When tetragonal Nb3Ga2 [P4/mbm] is calculated with r²SCAN, the volume is 17 Å^3/atom. Experiment gives it a volume of 16.77 Å³/atom (diffraction).